{"formula": "Ga2GeTe", "sg": "I-42d", "xc": "optPBE-vdW", "remark": "without LO-TO splitting", "highest Γ-point phonon frequency [cm^-1]": 272}
{"formula": "Ga-III", "sg": "I4/mmm", "xc": "GGA-PBEsol", "atomic volume [Å³ per atom]": 17.7, "experimental value": "Ga (Cmcm): volume = 18.68 Å³/atom (257 K, diffraction)"}
{"formula": "TiIrGe", "sg": "P63/mmc", "xc": "GGA-PBEsol", "calculated band gap Eg [eV]": 0.00, "experimental value": "TiIrGe (Pnma): band gap = 0 eV (a metal, no gap)"}
{"formula": "tetragonal ordered Ta0.5Nb0.5Ir2Al3", "sg": "I4/mmm, No. 139", "xc": "PET-OMat-S (machine-learned potential)", "E_f [eV atom⁻¹]": -0.72}
{"formula": "Cs2Hg2Br2I3Cl", "sg": "Pm", "xc": "GGA-PBEsol", "E_f [eV atom⁻¹]": -1.10}
{"formula": "tetragonal Al2InCu3", "sg": "P4/mmm, No. 123", "xc": "GGA-PBEsol", "wavenumber of the lowest-lying optical phonon at the Brillouin zone centre (negative if imaginary) [cm^-1]": 69.56}
{"formula": "orthorhombic antimony monohydride", "sg": "Ama2, No. 40", "xc": "rev-vdW-DF2", "remark": "without LO-TO splitting", "highest Γ-point phonon frequency [cm^-1]": 1791}
{"formula": "ZrTiGe2O8", "sg": "Immm", "xc": "HSE", "calculated band gap Eg [eV]": 3.07}
{"formula": "monoclinic Nb4Zr", "sg": "C2/m, No. 12", "xc": "SG4", "atomic volume [Å³ per atom]": 18.3}
{"formula": "trigonal AuBa2", "sg": "P-3m1, No. 164", "case": "+4.5% shear deformation between [11-20] and [0001]", "xc": "PET-OMat-S (machine-learned potential)", "strain energy per atom [meV atom⁻¹]": -1.052, "shear stress τ [GPa]": 0.132}
{"formula": "orthorhombic AlZnTi", "sg": "Immm, No. 71", "xc": "r²SCAN", "DOS within ~0.2 eV of EF [states/eV per atom]": 0.358, "direction-averaged ωp [eV]": 2.487, "direction-averaged ρλ [10⁻¹⁶ Ω m²]": 29.21}
{"formula": "tetragonal Sc3AgAs2Se2", "sg": "P-4m2, No. 115", "case": "in the AgAl3As2Se2 lattice", "xc": "GGA-PBEsol", "remark": "doubtful", "orientationally averaged electronic relative permittivity εr,∞": 9.094, "n∞ (orientational average)": 3.016}
{"formula": "monoclinic ZnMnHg2S2Se2", "sg": "Cm, No. 8", "xc": "r²SCAN", "remark": "not the ground state", "atomic volume [Å³ per atom]": 24.8}
{"formula": "rhombohedral Ga2AgNaO4", "sg": "R-3m, No. 166", "case": "1/1 superlattice", "xc": "rMGGAC", "median of the optical transition energies [eV]": 6.510}
{"formula": "magnesium titanate perovskite", "sg": "Pnma, No. 62", "xc": "HSE", "calculated band gap Eg [eV]": 4.05, "experimental value": "MgTiO3 (R-3): band gap = 3.7 eV (298 K)"}
{"formula": "monoclinic In2SiBi2", "sg": "C2/m, No. 12", "xc": "HSE", "calculated band gap Eg [eV]": 0.00}
{"formula": "orthorhombic SnCGeSi5", "sg": "Pmm2, No. 25", "xc": "GGA-PBEsol", "bulk modulus B [GPa]": 90}
{"formula": "cubic VSi", "sg": "P213, No. 198", "xc": "PET-OMAD-S (machine-learned potential)", "E_f [eV atom⁻¹]": -0.52}
{"formula": "Mg2Sc2Au4B", "sg": "I4/mmm", "xc": "GGA-PBEsol", "E_f [eV atom⁻¹]": -0.37}
{"formula": "tetragonal ZnNiY2", "sg": "P4/mmm, No. 123", "xc": "rMS-RPBEl", "DOS within ~0.2 eV of EF [states/eV per atom]": 0.635}
{"formula": "rhombohedral ordered Mg0.5Zn0.5S0.5Se0.5", "sg": "R3m, No. 160", "case": "-1.5% (10-10) biaxial strain", "xc": "LDA", "atomic volume [Å³ per atom]": 21.7}
{"formula": "tetragonal Hg3BeS4", "sg": "I-42m, No. 121", "xc": "PET-OMat-S+D3(BJ) (machine-learned potential)", "polycrystalline shear modulus in the Voigt-Reuss-Hill approximation [GPa]": 22.61, "modulus of elasticity (Hill average) [GPa]": 60.84, "second-order elastic constant C11 [GPa]": 85.42, "second-order elastic constant C12 [GPa]": 56.82, "second-order elastic constant C13 [GPa]": 56.21, "second-order elastic constant C33 [GPa]": 81.51}
{"formula": "tetragonal SnAlMg4", "sg": "P4/mmm, No. 123", "xc": "MS-B86bl", "calculated band gap Eg [eV]": 0.00}
{"formula": "ZrAgGa", "sg": "Amm2", "xc": "HSE", "calculated band gap Eg [eV]": 0.00}
{"formula": "Li6ZrSn", "sg": "Amm2", "xc": "PET-OMat-S (machine-learned potential)", "atomic volume [Å³ per atom]": 19.4}
{"formula": "La2AgIn3", "sg": "P3m1", "xc": "HISS+SOC", "calculated band gap Eg [eV]": 0.00}
{"formula": "monoclinic InTl3K2Br6", "sg": "C2, No. 5", "case": "under biaxial strain of +1.5% in the (001) plane, other dimensions fixed", "xc": "r²SCAN", "strain energy per atom [meV atom⁻¹]": 1.931, "average in-plane stress (σxx + σyy)/2 (tensile > 0) [GPa]": 0.543}
{"formula": "tetragonal TiAg2BeS4", "sg": "I-42m, No. 121", "xc": "GGA-PBEsol", "electron effective mass [mₑ]": 2.36}
{"formula": "monoclinic GaNaAs", "sg": "C2/m, No. 12", "xc": "PBEsol+D3", "wavenumber of the lowest-lying optical phonon at the Brillouin zone centre (negative if imaginary) [cm^-1]": 72.73}
{"formula": "tetragonal Ta3S2", "sg": "I4/mmm, No. 139", "case": "in the V3S2 lattice", "xc": "HSE12s", "DOS within ~0.2 eV of EF [states/eV per atom]": 0.382}
{"formula": "cubic Sr3PCl3", "sg": "Pm-3m, No. 221", "xc": "GLLB-SC", "harmonic average of the effective mass of holes over crystal directions [mₑ]": 0.580}
{"formula": "cubic aluminum nitride", "sg": "Fm-3m, No. 225", "case": "under biaxial strain of -3% in the (110) plane, other dimensions fixed", "xc": "HSE", "calculated min. direct gap [eV]": 7.993, "experimental value": "AlN (F-43m): smallest direct gap = 5.93 eV (film, spectroscopic ellipsometry)"}